First-principles data

According to LDA, Hf₃ZrN₄ (hafnium zirconium nitride) (P4/mmm, No. 123) has a mean density of states in a window of roughly ±0.2 eV centred on E_F of 0.289 states/eV per atom. At the GGA-PBEsol level, the Nb-Ru-Rh-Ga compound NbRuRhGa (P4mm, No. 99) shows a formation energy of -0.46 eV per atom. According to PET-OMAD-S (machine-learned potential), Mg6BiAs3 (Cm) has a formation energy of -0.49 eV per atom. According to r²SCAN, half-Heusler ScNiSb (F4̄3m, No. 216) has a calculated band gap of 0.37 eV. Experiment gives ScNiSb (F-43m) a band gap of 0.38 eV (Arrhenius fit of resistivity).